Relaxed structures from a DFT study of interstitial K in AlSb (F-43m)

They can include metastable forms and reference structures, such as a clean host or a free molecule. Learned potentials proposed many of the starting structures, and made any amorphous part.

A periodic cell (Al27KSb27, charge +1), relaxed in r2SCAN+rVV10:
55
Lattice="9.2372 0 -9.2372 0 9.2372 -9.2372 9.2372 9.2372 0" pbc="T T T"
Al 18.462 18.472 -18.462
Sb 13.833 13.868 -16.982
Sb 10.761 10.779 -16.926
Sb 16.923 16.938 -16.923
Al 9.242 6.176 -15.392
Al 12.29 9.231 -15.391
Sb 10.705 13.873 -13.851
Sb 10.768 7.704 -13.84
Sb 13.838 10.736 -13.842
Sb 7.68 10.798 -13.847
K 13.842 13.883 -13.839
Sb 16.983 13.866 -13.836
Sb 13.851 17.016 -13.841
Al 9.24 3.071 -12.287
Al 12.306 6.166 -12.304
Al 15.39 9.233 -12.293
Al 9.228 9.257 -12.34
Al 6.279 6.298 -12.179
Al 12.193 12.226 -12.188
Sb 10.769 4.628 -10.769
Sb 13.841 7.706 -10.768
Sb 4.601 10.798 -10.775
Sb 16.925 10.778 -10.763
Sb 7.675 13.87 -10.774
Sb 10.765 16.94 -10.764
Sb 7.768 7.797 -10.673
Sb 10.697 10.731 -10.694
Sb 13.856 13.871 -10.7
Al 6.164 3.07 -9.212
Al 12.287 3.071 -9.238
Al 9.225 6.12 -9.218
Al 3.057 6.177 -9.209
Al 15.391 6.177 -9.241
Al 6.095 9.254 -9.218
Al 12.344 9.256 -9.223
Al 9.221 12.372 -9.22
Sb 10.681 7.794 -7.761
Sb 7.748 10.725 -7.751
Sb 7.678 4.623 -7.675
Sb 4.602 7.701 -7.674
Sb 13.851 10.797 -7.676
Sb 10.775 13.87 -7.675
Al 12.188 6.302 -6.266
Al 6.255 12.22 -6.257
Al 6.166 0.025 -6.161
Al 9.217 3.072 -6.159
Al 3.075 3.092 -6.141
Al 6.145 6.165 -6.142
Al 9.219 9.257 -6.098
Sb 4.607 4.634 -4.605
Sb 7.676 7.703 -4.602
Sb 10.776 10.798 -4.601
Al 3.053 0.021 -3.052
Al 6.143 3.092 -3.072
Al 9.209 6.178 -3.056

A periodic cell (Al27KSb27, atomic moments summing to 0.2 μB), relaxed in r2SCAN+rVV10:
55
Lattice="9.2372 0 -9.2372 0 9.2372 -9.2372 9.2372 9.2372 0" pbc="T T T"
Sb 13.839 13.88 -16.986
Sb 10.764 10.788 -16.923
Sb 16.924 16.949 -16.923
Al 9.239 6.172 -15.397
Al 12.293 9.231 -15.39
Sb 10.77 7.705 -13.848
Sb 13.841 10.747 -13.843
Sb 7.681 10.8 -13.844
Sb 10.702 13.881 -13.844
K 13.844 13.881 -13.84
Sb 16.985 13.879 -13.837
Sb 13.848 17.016 -13.841
Al 9.237 3.072 -12.291
Al 12.306 6.163 -12.305
Al 9.231 9.245 -12.343
Al 15.389 9.232 -12.295
Al 6.275 6.286 -12.174
Al 12.187 12.223 -12.183
Sb 10.77 4.631 -10.769
Sb 13.85 7.705 -10.77
Sb 4.602 10.799 -10.772
Sb 16.924 10.785 -10.764
Sb 7.682 13.872 -10.768
Sb 10.764 16.952 -10.763
Sb 7.766 7.8 -10.677
Sb 10.699 10.726 -10.696
Sb 13.85 13.878 -10.697
Al 9.225 0.002 -9.223
Al 6.162 3.071 -9.213
Al 12.291 3.072 -9.235
Al 9.226 6.121 -9.219
Al 3.049 6.172 -9.211
Al 15.399 6.172 -9.238
Al 6.096 9.244 -9.215
Al 12.346 9.246 -9.227
Al 9.223 12.358 -9.221
Sb 10.684 7.799 -7.76
Sb 7.679 4.628 -7.675
Sb 4.596 7.701 -7.674
Sb 7.745 10.726 -7.749
Sb 13.849 10.798 -7.678
Sb 10.769 13.872 -7.68
Al 12.182 6.288 -6.267
Al 6.261 12.223 -6.261
Al 6.163 0.02 -6.158
Al 9.219 3.073 -6.155
Al 3.069 3.089 -6.146
Al 6.144 6.162 -6.142
Al 9.216 9.248 -6.099
Sb 4.607 4.631 -4.605
Sb 7.675 7.704 -4.597
Sb 10.773 10.801 -4.603
Al 3.053 0.019 -3.054
Al 6.147 3.088 -3.066
Al 9.211 6.174 -3.05

A periodic cell (Al64KSb64, atomic moments summing to 0.2 μB), relaxed in r2SCAN+rVV10:
129
Lattice="-12.3163 0 12.3163 0 12.3163 12.3163 -12.3163 12.3163 0" pbc="T T T"
Al -6.142 6.139 0.032
Al -9.265 9.248 0.033
Al -6.144 3.075 3.075
Al -3.081 6.14 3.082
Al -9.242 6.155 3.087
Al -12.311 9.235 3.083
Al -6.165 9.231 3.087
Al -9.248 12.309 3.087
Al -12.314 15.384 3.082
Sb -4.622 4.615 4.626
Sb -7.7 7.689 4.624
Sb -10.775 10.769 4.622
Sb -13.855 13.845 4.615
Al -6.134 0.029 6.14
Al -3.073 3.074 6.147
Al -0.029 6.14 6.146
Al -15.364 9.249 6.132
Al -12.308 12.309 6.149
Al -9.255 15.363 6.143
Al -6.161 6.15 6.162
Al -12.306 6.154 6.154
Al -9.239 9.229 6.156
Al -3.089 9.231 6.165
Al -6.159 12.301 6.159
Sb -7.697 4.608 7.699
Sb -10.771 7.689 7.696
Sb -4.625 7.689 7.699
Sb -13.843 10.78 7.694
Sb -7.7 10.765 7.698
Sb -10.778 13.843 7.701
Sb -16.925 13.873 7.698
Sb -13.87 16.931 7.703
Al -12.321 3.073 9.249
Al -9.235 6.149 9.234
Al -3.089 6.155 9.242
Al -12.308 9.23 9.231
Al -6.157 9.229 9.238
Al -15.37 12.337 9.218
Al -9.239 12.302 9.238
Al -3.089 12.31 9.247
Al -18.474 15.391 9.239
Al -12.334 15.37 9.222
Al -9.259 0.028 9.257
Al -15.366 6.139 9.252
Al -0.032 9.249 9.262
Al -6.144 15.364 9.252
Al -18.342 9.354 9.368
Al -9.367 18.359 9.366
Sb -10.772 4.613 10.771
Sb -13.841 7.697 10.782
Sb -7.697 7.689 10.771
Sb -10.777 10.768 10.777
Sb -4.623 10.77 10.774
Sb -7.701 13.843 10.778
Sb -20.018 13.871 10.784
Sb -13.856 13.859 10.781
Sb -16.939 16.93 10.773
Sb -13.871 20.011 10.783
Sb -16.849 10.864 10.863
Sb -10.854 16.859 10.856
Al -9.251 3.074 12.321
Al -12.313 6.14 12.314
Al -6.154 6.153 12.307
Al -15.371 9.216 12.341
Al -9.232 9.23 12.308
Al -3.085 9.236 12.312
Al -18.494 12.338 12.342
Al -12.309 12.313 12.31
Al -6.148 12.31 12.309
Al -15.401 15.398 12.314
Al -9.221 15.37 12.336
Al -3.082 15.384 12.314
Al -12.338 18.489 12.338
Al -12.321 24.621 12.322
Sb -10.781 7.697 13.841
Sb -7.694 10.78 13.842
Sb -20.01 16.93 13.843
Sb -16.93 20.01 13.841
Sb -13.856 4.606 13.856
Sb -16.929 7.698 13.873
Sb -20.018 10.78 13.868
Sb -13.855 10.786 13.858
Sb -23.098 13.846 13.858
Sb -4.614 13.846 13.854
Sb -16.933 13.859 13.857
Sb -10.781 13.859 13.857
Sb -13.858 16.936 13.857
Sb -7.702 16.93 13.87
Sb -10.784 20.01 13.869
Sb -13.857 23.079 13.856
Al -9.252 6.14 15.366
Al -12.339 9.215 15.373
Al -6.131 9.248 15.364
Al -15.404 12.313 15.402
Al -9.216 12.339 15.37
Al -18.491 15.37 15.379
Al -12.313 15.399 15.399
Al -15.376 18.491 15.375
Al -15.391 24.622 15.39
Sb -10.862 10.866 16.85
Sb -13.871 7.697 16.932
Sb -16.937 10.769 16.935
Sb -20.013 13.842 16.935
Sb -13.858 13.86 16.931
Sb -7.693 13.871 16.929
Sb -23.093 16.937 16.936
Sb -16.857 16.86 16.857
Sb -10.772 16.93 16.939
Sb -20.009 20.021 16.856
Sb -13.842 20.01 16.93
Sb -16.932 23.096 16.932
Al -9.366 9.357 18.346
Al -18.345 18.359 18.348
Al -12.342 12.339 18.495
Al -15.379 15.37 18.492
Al -9.237 15.392 18.474
Sb -13.871 10.781 20.017
Sb -16.936 13.842 20.011
Sb -10.784 13.872 20.015
Sb -20.016 16.871 20.014
Sb -13.843 16.93 20.009
Sb -23.172 20.023 20.018
K -20.014 20.021 20.016
Sb -16.853 20.022 20.009
Sb -20.013 23.175 20.015
Sb -13.858 13.845 23.097
Sb -16.936 16.936 23.092
Sb -23.096 23.095 23.096
Sb -20.019 20.019 23.176

A periodic cell (Al64KSb64, charge +1), relaxed in r2SCAN+rVV10:
129
Lattice="-12.3163 0 12.3163 0 12.3163 12.3163 -12.3163 12.3163 0" pbc="T T T"
Al -6.137 6.14 0.02
Al -9.249 9.251 0.027
Al -6.148 3.075 3.078
Al -3.075 6.148 3.077
Al -9.231 6.156 3.082
Al -12.313 9.24 3.08
Al -6.157 9.232 3.083
Al -9.242 12.313 3.081
Al -12.32 15.383 3.074
Sb -4.613 4.613 4.619
Sb -7.693 7.692 4.621
Sb -10.772 10.77 4.622
Sb -13.855 13.846 4.616
Al -6.138 0.022 6.139
Al -0.021 6.14 6.138
Al -15.368 9.251 6.146
Al -9.252 15.371 6.144
Al -9.234 3.079 6.159
Al -12.311 6.154 6.161
Al -6.154 6.151 6.156
Al -9.234 9.23 6.16
Al -3.082 9.232 6.158
Al -12.313 12.313 6.153
Al -6.159 12.31 6.159
Al -15.39 15.389 6.152
Sb -7.693 4.613 7.696
Sb -10.773 7.691 7.699
Sb -4.621 7.693 7.695
Sb -13.842 10.777 7.698
Sb -7.698 10.773 7.697
Sb -10.777 13.844 7.696
Sb -16.929 13.86 7.697
Sb -13.862 16.932 7.693
Al -12.318 3.074 9.244
Al -6.158 3.077 9.236
Al -9.235 6.149 9.236
Al -3.083 6.156 9.233
Al -12.312 9.23 9.236
Al -6.161 9.231 9.235
Al -0.026 9.251 9.249
Al -15.362 12.344 9.221
Al -9.237 12.309 9.237
Al -3.081 12.313 9.242
Al -12.34 15.37 9.216
Al -6.146 15.37 9.25
Al -9.255 0.024 9.254
Al -15.374 6.141 9.258
Al -18.341 9.371 9.368
Al -9.364 18.351 9.366
Sb -10.776 4.613 10.775
Sb -13.846 7.694 10.782
Sb -7.7 7.692 10.774
Sb -10.774 10.768 10.773
Sb -4.622 10.771 10.772
Sb -7.696 13.844 10.777
Sb -20.014 13.862 10.78
Sb -13.851 13.86 10.789
Sb -16.939 16.936 10.77
Sb -13.866 20.014 10.776
Sb -16.843 10.871 10.87
Sb -10.865 16.849 10.865
Al -9.244 3.074 12.318
Al -12.316 6.147 12.316
Al -6.161 6.155 12.311
Al -15.366 9.219 12.345
Al -9.238 9.231 12.312
Al -3.081 9.24 12.313
Al -18.491 12.346 12.349
Al -12.307 12.311 12.309
Al -6.153 12.313 12.314
Al -15.402 15.402 12.311
Al -9.214 15.371 12.34
Al -3.074 15.383 12.32
Al -12.344 18.494 12.345
Al -12.317 24.625 12.316
Sb -10.781 7.694 13.847
Sb -7.699 10.777 13.843
Sb -20.019 16.931 13.847
Sb -16.935 20.014 13.844
Sb -13.854 4.609 13.854
Sb -16.93 7.693 13.864
Sb -20.012 10.777 13.868
Sb -13.856 10.793 13.856
Sb -23.094 13.846 13.855
Sb -4.616 13.847 13.856
Sb -16.924 13.861 13.862
Sb -10.787 13.861 13.852
Sb -13.857 16.923 13.858
Sb -7.69 16.931 13.863
Sb -10.775 20.013 13.867
Sb -13.855 23.086 13.855
Al -9.257 6.14 15.373
Al -12.344 9.22 15.366
Al -6.147 9.25 15.367
Al -15.403 12.311 15.404
Al -9.219 12.345 15.364
Al -18.498 15.371 15.372
Al -12.31 15.402 15.403
Al -15.369 18.496 15.369
Al -15.394 24.625 15.394
Sb -10.868 10.869 16.844
Sb -16.847 16.848 16.846
Sb -13.863 7.695 16.93
Sb -16.939 10.768 16.939
Sb -20.016 13.845 16.934
Sb -13.862 13.862 16.925
Sb -7.696 13.862 16.93
Sb -23.098 16.922 16.929
Sb -10.769 16.936 16.939
Sb -20.018 20.015 16.865
Sb -13.844 20.014 16.935
Sb -16.934 23.083 16.932
Al -9.365 9.372 18.345
Al -18.346 18.35 18.346
Al -12.348 12.346 18.492
Al -15.372 15.371 18.498
Sb -13.867 10.778 20.013
Sb -16.934 13.845 20.016
Sb -10.78 13.863 20.014
Sb -20.015 16.87 20.013
Sb -13.848 16.932 20.02
Sb -23.162 20.015 20.01
K -20.013 20.021 20.014
Sb -16.865 20.014 20.017
Sb -20.012 23.167 20.015
Sb -13.855 13.846 23.094
Sb -16.931 16.92 23.096
Sb -23.092 23.085 23.093
Sb -20.009 20.016 23.163

A periodic cell (Al27KSb27, atomic moments summing to 0.4 μB), relaxed in r2SCAN+rVV10 with forces of up to 0.21 eV/Å left:
55
Lattice="9.2372 0 -9.2372 0 9.2372 -9.2372 9.2372 9.2372 0" pbc="T T T"
Al 12.267 12.291 -18.445
Sb 10.712 10.739 -16.951
Sb 16.889 16.899 -16.962
Sb 13.774 13.862 -16.924
Al 9.226 6.183 -15.393
Al 12.293 9.25 -15.394
Al 15.374 12.368 -15.388
Sb 13.865 16.826 -14.023
Sb 7.646 10.732 -13.895
Sb 13.831 10.805 -13.871
Sb 10.72 13.851 -13.881
Sb 10.771 7.703 -13.844
Sb 16.958 13.861 -13.841
Al 9.245 3.072 -12.293
Al 12.305 6.15 -12.309
Al 9.217 9.248 -12.324
Al 15.342 9.251 -12.315
Al 6.179 12.308 -12.338
Al 12.274 12.325 -12.339
Al 15.386 15.386 -12.342
K 4.199 9.026 -11.242
Sb 7.676 7.722 -10.761
Sb 13.835 7.695 -10.774
Sb 10.739 10.803 -10.784
Sb 16.876 10.808 -10.793
Sb 7.702 13.875 -10.824
Sb 13.809 13.885 -10.808
Sb 10.769 4.63 -10.746
Sb 10.629 16.862 -10.734
Sb 5.404 11.504 -9.971
Al 12.292 9.249 -9.27
Al 18.372 9.24 -9.253
Al 15.357 12.362 -9.255
Al 9.226 6.176 -9.222
Al 9.235 12.37 -9.232
Al 12.292 15.395 -9.224
Al 6.426 9.273 -8.957
Sb 7.67 4.64 -7.702
Sb 4.628 7.731 -7.694
Sb 10.745 7.772 -7.69
Sb 13.819 10.807 -7.738
Sb 10.786 13.868 -7.658
Sb 7.902 10.863 -7.474
Al 9.178 3.052 -6.183
Al 12.23 6.125 -6.222
Al 15.352 9.233 -6.244
Al 3.091 3.077 -6.129
Al 6.165 6.186 -6.141
Al 9.431 9.345 -5.947
Sb 4.638 4.638 -4.605
Sb 7.696 7.777 -4.616
Sb 11.045 10.823 -4.335
Al 11.243 8.08 -4.134
Al 9.175 6.148 -3.116
Al 6.115 6.102 -0.017

A periodic cell (Al27KSb27, charge +1), relaxed in HSE06:
55
Lattice="9.2372 0 -9.2372 0 9.2372 -9.2372 9.2372 9.2372 0" pbc="T T T"
Sb 13.836 13.869 -16.994
Sb 10.76 10.78 -16.926
Sb 16.924 16.942 -16.923
Al 9.246 6.181 -15.394
Al 12.287 9.229 -15.394
Sb 10.768 7.705 -13.839
Sb 13.841 10.722 -13.842
Sb 7.681 10.797 -13.841
Sb 10.694 13.871 -13.848
K 13.844 13.88 -13.84
Sb 16.995 13.868 -13.837
Sb 13.847 17.026 -13.842
Al 9.243 3.07 -12.285
Al 12.304 6.167 -12.303
Al 15.394 9.229 -12.288
Al 9.229 9.254 -12.336
Al 6.268 6.292 -12.184
Al 12.198 12.226 -12.192
Sb 10.768 4.63 -10.768
Sb 13.84 7.706 -10.768
Sb 4.605 10.797 -10.769
Sb 16.926 10.78 -10.761
Sb 7.678 13.867 -10.769
Sb 10.765 16.942 -10.764
Sb 7.758 7.784 -10.688
Sb 10.706 10.736 -10.703
Sb 13.853 13.87 -10.69
Al 9.225 -0.001 -9.225
Al 6.165 3.07 -9.206
Al 12.285 3.071 -9.241
Al 9.226 6.127 -9.221
Al 3.054 6.18 -9.203
Al 15.394 6.181 -9.245
Al 6.106 9.252 -9.219
Al 12.339 9.254 -9.225
Al 9.223 12.363 -9.222
Sb 10.694 7.782 -7.753
Sb 7.681 4.629 -7.677
Sb 4.606 7.705 -7.676
Sb 7.741 10.733 -7.741
Sb 13.845 10.796 -7.677
Sb 10.771 13.867 -7.676
Al 12.191 6.294 -6.26
Al 6.251 12.225 -6.251
Al 6.166 0.03 -6.162
Al 9.211 3.071 -6.161
Al 3.072 3.094 -6.14
Al 6.144 6.166 -6.142
Al 9.221 9.253 -6.107
Sb 4.606 4.635 -4.603
Sb 7.678 7.707 -4.606
Sb 10.771 10.796 -4.605
Al 6.142 3.093 -3.07
Al 9.203 6.181 -3.053
Al 3.051 0.029 -3.049

A periodic cell (Al27KSb27, net moment 1 μB), relaxed in HSE06:
55
Lattice="9.2372 0 -9.2372 0 9.2372 -9.2372 9.2372 9.2372 0" pbc="T T T"
Sb 13.845 13.879 -16.996
Sb 10.763 10.79 -16.923
Sb 16.924 16.954 -16.923
Al 9.241 6.176 -15.402
Al 12.291 9.23 -15.391
Sb 10.77 7.705 -13.848
Sb 13.843 10.738 -13.843
Sb 7.683 10.797 -13.84
Sb 10.691 13.882 -13.84
K 13.844 13.878 -13.841
Sb 16.995 13.879 -13.842
Sb 13.846 17.023 -13.84
Al 9.239 3.073 -12.29
Al 12.305 6.165 -12.305
Al 9.233 9.244 -12.339
Al 15.392 9.23 -12.293
Al 6.27 6.277 -12.179
Al 12.188 12.225 -12.187
Sb 10.769 4.633 -10.768
Sb 13.849 7.704 -10.77
Sb 4.606 10.797 -10.767
Sb 16.924 10.788 -10.762
Sb 7.684 13.869 -10.764
Sb 10.764 16.954 -10.763
Sb 7.755 7.789 -10.69
Sb 10.707 10.733 -10.705
Sb 13.844 13.878 -10.688
Al 9.226 0.004 -9.224
Al 6.161 3.072 -9.209
Al 12.291 3.074 -9.237
Al 9.226 6.13 -9.221
Al 3.044 6.174 -9.207
Al 15.404 6.176 -9.24
Al 6.105 9.243 -9.215
Al 12.341 9.245 -9.23
Al 9.224 12.349 -9.223
Sb 10.697 7.787 -7.75
Sb 7.682 4.631 -7.677
Sb 4.598 7.704 -7.677
Sb 7.74 10.732 -7.742
Sb 13.845 10.796 -7.68
Sb 10.765 13.869 -7.682
Al 12.186 6.279 -6.263
Al 6.26 12.224 -6.259
Al 6.163 0.025 -6.158
Al 9.214 3.073 -6.155
Al 3.067 3.09 -6.146
Al 6.144 6.164 -6.142
Al 9.216 9.246 -6.106
Sb 4.607 4.63 -4.604
Sb 7.677 7.706 -4.598
Sb 10.768 10.798 -4.606
Al 3.051 0.025 -3.052
Al 6.148 3.088 -3.064
Al 9.207 6.177 -3.044

A periodic cell (Al27KSb27, charge +1), relaxed in DD-RSH-CAM:
55
Lattice="9.2372 0 -9.2372 0 9.2372 -9.2372 9.2372 9.2372 0" pbc="T T T"
Sb 13.836 13.869 -16.993
Sb 10.76 10.78 -16.926
Sb 16.924 16.941 -16.923
Al 9.245 6.18 -15.394
Al 12.287 9.229 -15.394
Sb 10.768 7.705 -13.839
Sb 13.841 10.723 -13.842
Sb 7.681 10.797 -13.842
Sb 10.695 13.871 -13.849
K 13.844 13.881 -13.84
Sb 16.994 13.868 -13.836
Sb 13.848 17.026 -13.842
Al 9.242 3.07 -12.285
Al 12.305 6.167 -12.303
Al 15.394 9.229 -12.288
Al 9.229 9.254 -12.337
Al 6.269 6.292 -12.184
Al 12.198 12.226 -12.192
Sb 10.769 4.63 -10.769
Sb 13.84 7.706 -10.768
Sb 4.605 10.797 -10.77
Sb 16.926 10.78 -10.761
Sb 7.678 13.868 -10.77
Sb 10.765 16.942 -10.764
Sb 7.76 7.785 -10.686
Sb 10.705 10.735 -10.702
Sb 13.853 13.87 -10.69
Al 9.225 -0.001 -9.225
Al 6.165 3.069 -9.207
Al 12.285 3.071 -9.24
Al 9.226 6.125 -9.22
Al 3.055 6.179 -9.203
Al 15.394 6.181 -9.244
Al 6.104 9.252 -9.219
Al 12.34 9.254 -9.225
Al 9.223 12.363 -9.222
Sb 10.693 7.784 -7.754
Sb 7.681 4.628 -7.677
Sb 4.605 7.705 -7.676
Sb 7.742 10.732 -7.742
Sb 13.845 10.797 -7.676
Sb 10.771 13.867 -7.676
Al 12.191 6.294 -6.26
Al 6.251 12.225 -6.251
Al 6.166 0.029 -6.162
Al 9.212 3.071 -6.161
Al 3.073 3.094 -6.14
Al 6.144 6.166 -6.142
Al 9.221 9.254 -6.106
Sb 4.606 4.636 -4.603
Sb 7.678 7.707 -4.605
Sb 10.772 10.797 -4.605
Al 6.142 3.093 -3.07
Al 9.204 6.181 -3.054
Al 3.051 0.028 -3.05

A periodic cell (Al27KSb27, net moment 1 μB), relaxed in DD-RSH-CAM:
55
Lattice="9.2372 0 -9.2372 0 9.2372 -9.2372 9.2372 9.2372 0" pbc="T T T"
Sb 13.839 13.88 -16.986
Sb 10.764 10.788 -16.923
Sb 16.924 16.949 -16.923
Al 9.239 6.172 -15.397
Al 12.293 9.231 -15.39
Sb 10.77 7.705 -13.848
Sb 13.841 10.747 -13.843
Sb 7.681 10.8 -13.844
Sb 10.702 13.881 -13.844
K 13.844 13.881 -13.84
Sb 16.985 13.879 -13.837
Sb 13.848 17.016 -13.841
Al 9.237 3.072 -12.291
Al 12.306 6.163 -12.305
Al 9.231 9.245 -12.343
Al 15.389 9.232 -12.295
Al 6.275 6.286 -12.174
Al 12.187 12.223 -12.183
Sb 10.77 4.631 -10.769
Sb 13.85 7.705 -10.77
Sb 4.602 10.799 -10.772
Sb 16.924 10.785 -10.764
Sb 7.682 13.872 -10.768
Sb 10.764 16.952 -10.763
Sb 7.766 7.8 -10.677
Sb 10.699 10.726 -10.696
Sb 13.85 13.878 -10.697
Al 9.225 0.002 -9.223
Al 6.162 3.071 -9.213
Al 12.291 3.072 -9.235
Al 9.226 6.121 -9.219
Al 3.049 6.172 -9.211
Al 15.399 6.172 -9.238
Al 6.096 9.244 -9.215
Al 12.346 9.246 -9.227
Al 9.223 12.358 -9.221
Sb 10.684 7.799 -7.76
Sb 7.679 4.628 -7.675
Sb 4.596 7.701 -7.674
Sb 7.745 10.726 -7.749
Sb 13.849 10.798 -7.678
Sb 10.769 13.872 -7.68
Al 12.182 6.288 -6.267
Al 6.261 12.223 -6.261
Al 6.163 0.02 -6.158
Al 9.219 3.073 -6.155
Al 3.069 3.089 -6.146
Al 6.144 6.162 -6.142
Al 9.216 9.248 -6.099
Sb 4.607 4.631 -4.605
Sb 7.675 7.704 -4.597
Sb 10.773 10.801 -4.603
Al 3.053 0.019 -3.054
Al 6.147 3.088 -3.066
Al 9.211 6.174 -3.05
